Calculated properties

Calculations on the initial uptake of tetrakis(dimethylamido)molybdenum after the inhibitor acetic acid (100 Pa; a layer with a one-molecule gap in each cell wherever it stays) on bare Mo(110) surface relative to amorphous SiO2 with 4.1 OH nm⁻² (P_prec = 10 Pa) with transition-state theory on optB88-vdW//r2SCAN+rVV10 (no better than guessing on published processes) (remark: r2SCAN+rVV10 missed its lab check on sticking probabilities; first steps on ideal surfaces, not a film's selectivity; one patch of a glass that a learned potential made; the slab has a lower form; this approach missed its lab check on selectivity; uptake on SiO2 is rough) yield a log10 uptake rate on Mo(110) minus log10 uptake rate on SiO2 at 150 °C of 0.0.
Calculations on the α-PbO2-type polymorph of TiO2 with 1 substitutional Pb (Ti site) and 1 O vacancy per 12 TiO2 units (fully optimized lattice, most stable atomic arrangement found) with HSE06 on r2SCAN+rVV10 geometries (remark: the same calculation in r2SCAN+rVV10 missed its lab check; the rutile cell is partly reconstructed; the rutile cell can't hold a distortion that may lower it; the α-PbO2-type cell is partly reconstructed; these methods wrongly put other TiO2 phases below rutile; the α-PbO2-type cell's phonons weren't tested) yield an E_rel (rutile reference) of -29.1 meV per formula unit.
With rev-vdW-DF2, we obtain for SiI2N(C(CH3)(NCH(CH3)2))(CH(CH3)2)* on Co/Si-terminated CoSi(100) (remark: some starts fell apart, so it may be short-lived) a nearest surface Co distance from adsorbate N of 1.99 Å, a nearest surface Si distance from adsorbate N of 2.17 Å, a nearest surface Co distance from adsorbate Si of 2.15 Å, a shortest Si(adsorbate)–Si(surface) bond length of 2.72 Å, a nearest surface Co distance from adsorbate I of 2.60 Å and a longest C–C bond in the adsorbed species of 1.53 Å.
With ωB97M-V//PBE0-D3(BJ), we obtain for the gas-phase reaction AlH2Et → AlH3 + C2H4 (remark: this method missed its lab check; the saddle lies below the separated products) a one-step enthalpy of the transition state relative to the reactants at 298 K of 119.1 kJ/mol, an activation Gibbs energy ΔG‡ at 298 K and 1 bar for a single step of 126 kJ/mol, an activation Gibbs energy ΔG‡ at 500 K and 1 bar for a single step of 129 kJ/mol and an activation Gibbs energy ΔG‡ at 700 K and 1 bar for a single step of 133 kJ/mol.
With r2SCAN + SOC + Boltzmann transport with a constant mean free path, we obtain for LaNi4B in P6/mmm, hexagonal (DFT-r2SCAN optimised crystal structure) (remark: the same calculation in r2SCAN missed its lab check; so anisotropic that a polycrystal's value can lie far from the mean) a low-field ordinary Hall constant at 295 K for a field applied along the a direction (positive if hole-like) of 1.71 ×10⁻¹⁰ m³/C, a RH (ordinary, B → 0, B ∥ c, T = 295 K, negative if electron-like) of 5.03 ×10⁻¹⁰ m³/C and an orientation-averaged normal Hall coefficient at 295 K (low field, negative for n-type conduction) of 2.82 ×10⁻¹⁰ m³/C.
With r2SCAN meta-GGA, we obtain for an O atom (bonded to 1 In, 1 Ga and 2 Zn; to 1 Ga and 2 Zn without the defect; 3.85 Å from the defect) at an O vacancy (charge +2; the missing O was bonded to 3 Ga; nearest metals Ga at 1.7 Å, Ga at 2.1 Å, Ga at 2.7 Å, Ga at 2.7 Å and In at 3.3 Å) in a-InGaZnO4 model prepared by cooling at 3 K/ps (remark: not checked against measurements; a learned potential made the glass; includes a lasting rearrangement of the glass; without the cell's charged background, about 0.2 eV higher per unit of positive charge; with the core hole its sign may differ) an O 1s XPS binding energy shift (initial-state approximation) referenced to the mean of all O sites in the defect-free film of -0.12 eV and an initial-state O 1s core-level binding energy shift relative to the same atom in the defect-free structure of 0.15 eV.
With HSE06 ΔSCF, we obtain for a Si atom (bonded to 4 O at 1.60 to 1.64 Å; 4.5 Å from the defect's centre; 1.8 Å into the amorphous SiO2 from the SiO2/HfO2 interface nearest the channel's upper face) at interstitial H (charge +1; 1.3 Å into the amorphous SiO2 from the Si/SiO2 interface at the channel's upper face) in a stack of HfO2/SiO2/Si(001) (remark: atoms' shifts narrowly missed their lab check; one small model of the interface; the frozen core made Si's shifts 12% too large in test molecules; includes this model's interface dipole) a Si 2p CLS vs. the average BE inside defect-free Si of 3.43 eV.
With r2SCAN-D4/SMD//B3LYP-D4, we obtain for the NH3-promoted aqueous-phase hydrolysis of the Si-O linkage in the Si(OSiH3)2F-OSiH3 cluster representing SiO2 (1 M etchant, 3 more waters treated explicitly, associative channel, distinct from the lowest-lying path found) (remark: this method missed its lab check) a ΔG‡ at 25 °C (maximum rise in G from the reactants or any prior minimum) of 55.0 kJ/mol.
Calculations on Mo_6/O-TiN(111) (full O layer on the next N sites) (without surface reaction) with GGA-PBEsol (remark: the same calculation in r2SCAN+rVV10 missed its lab check; an idealized termination) yield an energy of the heaped or upright form less the flat-lying form of -0.54 eV.
With r2SCAN meta-GGA, we obtain for LaI in P63/mmc (remark: the structure isn't fully relaxed; without dispersion, so weakly bound layers or chains may lie too far apart) a unit cell dimension a of 3.977 Å and a lattice parameter c of 9.793 Å. When it is measured, a = 3.929, c = 9.712 Å (diffraction).
With PBEsol on rescaled r2SCAN geometries, we obtain for a free-standing 1.21 nm thick (110) film of Rh in Fm-3m (9 atomic layers, 300 K, current along [1-10]) (remark: not checked against measurements; functionals differ widely on its moments) a ballistic conductance per unit width for a Fermi level shift of -0.2 eV of 25.2 G₀/nm, a ballistic conductance per unit width for a Fermi level shift of -0.1 eV of 26.5 G₀/nm, a ballistic conductance per unit width for a Fermi level shift of +0.1 eV of 27.2 G₀/nm and a ballistic conductance per unit width for a Fermi level shift of +0.2 eV of 28.4 G₀/nm.
With rev-vdW-DF2, we obtain for TaF5 adsorbed on a bare NiAl(110) slab (adsorbed as the whole molecule, 1.08 per square nanometre) a minimum Ta-Ni distance between adsorbate Ta and surface Ni of 2.50 Å.